First-principles data

trigonal silver fulminate (AgCNO); GGA-PBEsol; calculated width of the largest electronic gap close to E_F: 2.879 eV; calculated HOMO-LUMO energy gap ΔE_HL: 2.879 eV
HgSe3Zn2 (space group Cc), S_{Se} (site 2 of 3), sublattice concentration 1/18; r²SCAN; calculated width of the largest electronic gap close to E_F: 0.880 eV; calculated HOMO-LUMO energy gap ΔE_HL: 0.880 eV
monoclinic InO4Ta, Au_{In}, sublattice concentration 1/4; HSEsol; calculated width of the largest electronic gap close to E_F: 1.929 eV; calculated HOMO-LUMO energy gap ΔE_HL: 1.349 eV
ordered Ga0.5Al0.5P0.25As0.75 (space group Cm), B_{Ga} (site 1 of 3), dopant: B, 25%; GGA-PBEsol; calculated width of the largest electronic gap close to E_F: 1.048 eV; calculated HOMO-LUMO energy gap ΔE_HL: 1.048 eV
rutile GeO2, Se_{Ge}, sublattice concentration 1/16; MS1; calculated width of the largest electronic gap close to E_F: 1.948 eV; calculated HOMO-LUMO energy gap ΔE_HL: 1.948 eV [experiment: undoped GeO2 (rutile, P42/mnm): band gap = 4.68 eV]
Ca2Ta2O7 (space group C2/m), Zr substituting for Ta, 1 in 6; r²SCAN; calculated width of the largest electronic gap close to E_F: 4.981 eV; calculated HOMO-LUMO energy gap ΔE_HL: 0.126 eV
S3Sc2 (space group Fddd), Sn_{S} (site 1 of 2), sublattice concentration 1/24; HSE; calculated width of the largest electronic gap close to E_F: 0.891 eV; calculated HOMO-LUMO energy gap ΔE_HL: 0.463 eV; total magnetic moment per cell: 2 μB; largest atomic spin magnetic moment: 0.543 μB [experiment: undoped S3Sc2 (Fddd): band gap = 2.53 eV (powder, diffuse reflection spectroscopy)]
OTl2 (space group R-3m), neutral Cu_{i}, supercell of 24 atoms; HSE; calculated width of the largest electronic gap close to E_F: 0.577 eV; calculated HOMO-LUMO energy gap ΔE_HL: 0.000 eV
F2O6P2Zr (space group P-3), neutral F_{i}, supercell of 33 atoms; r²SCAN (remark: doubtful); calculated width of the largest electronic gap close to E_F: 4.995 eV
Hf2S4Se2Zr (space group P1), Sb_{Zr}, sublattice concentration 1/4; rVV10; calculated width of the largest electronic gap close to E_F: 0.873 eV; calculated HOMO-LUMO energy gap ΔE_HL: 0.000 eV
AlN7Sc6 (space group R-3), O_{N} (next to 6 Sc), sublattice concentration 1/14; LDA; calculated width of the largest electronic gap close to E_F: 0.261 eV; calculated HOMO-LUMO energy gap ΔE_HL: 0.000 eV
ordered Si0.5Ge2.5N4 (space group Pm), neutral V_{Ge} (site 3 of 5), supercell of 28 atoms; HSEsol (remark: doubtful); calculated width of the largest electronic gap close to E_F: 1.337 eV
MnO5SiZn (space group P-1), Fe_{Mn} (site 1 of 2), sublattice concentration 1/4; HISS (remark: not the ground state); calculated width of the largest electronic gap close to E_F: 3.002 eV; calculated HOMO-LUMO energy gap ΔE_HL: 3.002 eV; total magnetic moment per cell: 13 μB; largest atomic spin magnetic moment: 3.435 μB
Cu2SiS3 (space group Fdd2), I substituting for S (site 3 of 3), 1 in 12; HSE12; calculated width of the largest electronic gap close to E_F: 1.284 eV; calculated HOMO-LUMO energy gap ΔE_HL: 1.284 eV; total magnetic moment per cell: 1 μB; largest atomic spin magnetic moment: 0.175 μB [experiment: undoped Cu2SiS3 (phase not stated): band gap = 2.56 eV]
AlAs6In5 (space group C2); r²SCANh; calculated width of the largest electronic gap close to E_F: 1.018 eV; calculated HOMO-LUMO energy gap ΔE_HL: 1.018 eV
As4BGa7Sb4 (space group P1); HSE; calculated width of the largest electronic gap close to E_F: 0.547 eV; calculated HOMO-LUMO energy gap ΔE_HL: 0.547 eV
AlCl6I (space group P2_1), Te_{I}, sublattice concentration 1/6; PBEsol+D3 (remark: doubtful); calculated width of the largest electronic gap close to E_F: 1.128 eV
In2O5Si (space group P-1), neutral V_{O} (site 9 of 10), supercell of 32 atoms; HSE; calculated width of the largest electronic gap close to E_F: 3.267 eV; calculated HOMO-LUMO energy gap ΔE_HL: 3.267 eV
AsI6MnTl (space group P312); HSE; calculated width of the largest electronic gap close to E_F: 2.521 eV; calculated HOMO-LUMO energy gap ΔE_HL: 2.521 eV; largest atomic spin magnetic moment: 4.692 μB
Ag3NbSe2Te2 (space group Cmm2), Pb_{Ag} (site 2 of 2), sublattice concentration 1/12; revPBE0; calculated width of the largest electronic gap close to E_F: 1.385 eV; total magnetic moment per cell: 1 μB; largest atomic spin magnetic moment: 0.317 μB
ordered MoSe1.25Te0.75 (space group P1), P_{Te} (site 1 of 3), sublattice concentration 1/6; rVV10 (remark: doubtful: it relaxed to a cell whose proportions differ from the given one's by over 8%); calculated width of the largest electronic gap close to E_F: 0.264 eV; calculated HOMO-LUMO energy gap ΔE_HL: 0.000 eV
SnSiGe2 (space group P-4m2), neutral Ge-on-Si antisite, 32-atom cell; r²SCAN50; calculated width of the largest electronic gap close to E_F: 2.403 eV; calculated HOMO-LUMO energy gap ΔE_HL: 2.403 eV
AgBiBr6Cs2 double perovskite, Sb_{Bi}, sublattice concentration 1/4; GGA-PBEsol; calculated width of the largest electronic gap close to E_F: 0.827 eV; calculated HOMO-LUMO energy gap ΔE_HL: 0.827 eV [experiment: undoped AgBiBr6Cs2 (double perovskite, Fm-3m): band gap = 2.1 eV (single crystal, indirect)]
Mg2O7Zn5 (space group C2/m); HSE; calculated width of the largest electronic gap close to E_F: 3.364 eV; calculated HOMO-LUMO energy gap ΔE_HL: 3.364 eV
LiO (space group P4_2/mnm), neutral V_{O}, supercell of 32 atoms; PBEsol0; calculated width of the largest electronic gap close to E_F: 5.904 eV; calculated HOMO-LUMO energy gap ΔE_HL: 5.904 eV [experiment: undoped LiO (P63/mmc): optical gap = 3.0 eV (powder, 295 K, UV/Vis diffuse reflectance)]
GeBi2Te4 (space group R-3m); PBE0+SOC; calculated width of the largest electronic gap close to E_F: 0.658 eV; calculated HOMO-LUMO energy gap ΔE_HL: 0.658 eV [experiment: band gap = 0.18 eV]
Hf2Se8SnZr (space group P3m1), S_{Se} (site 2 of 8), sublattice concentration 1/24; HSE06+D3(BJ); calculated width of the largest electronic gap close to E_F: 1.077 eV; calculated HOMO-LUMO energy gap ΔE_HL: 1.077 eV
double perovskite Ca3O6Te; DD-r²SCANH; calculated width of the largest electronic gap close to E_F: 7.122 eV; calculated HOMO-LUMO energy gap ΔE_HL: 7.122 eV
BeS2Zn (space group Pna2_1), neutral V_{Zn}, supercell of 32 atoms; HSE; calculated width of the largest electronic gap close to E_F: 4.163 eV; calculated HOMO-LUMO energy gap ΔE_HL: 0.000 eV; total magnetic moment per cell: 2 μB; largest atomic spin magnetic moment: 0.272 μB
Ag2S (space group Cmcm); r²SCAN+rVV10; calculated width of the largest electronic gap close to E_F: 1.087 eV; calculated HOMO-LUMO energy gap ΔE_HL: 1.087 eV [experiment: Ag2S (P21/c): band gap = 1.1 eV (approximate value)]
beta-NiO4U, neutral V_{Ni}, supercell of 24 atoms; DD-r²SCANH; calculated width of the largest electronic gap close to E_F: 0.709 eV; calculated HOMO-LUMO energy gap ΔE_HL: 0.000 eV; total magnetic moment per cell: 4 μB; largest atomic spin magnetic moment: 1.327 μB
InMg2N4Sb (space group Pmn2_1), Cu_{Mg}, sublattice concentration 1/8; HSE; calculated width of the largest electronic gap close to E_F: 1.938 eV; calculated HOMO-LUMO energy gap ΔE_HL: 1.938 eV; total magnetic moment per cell: 1 μB; largest atomic spin magnetic moment: 0.679 μB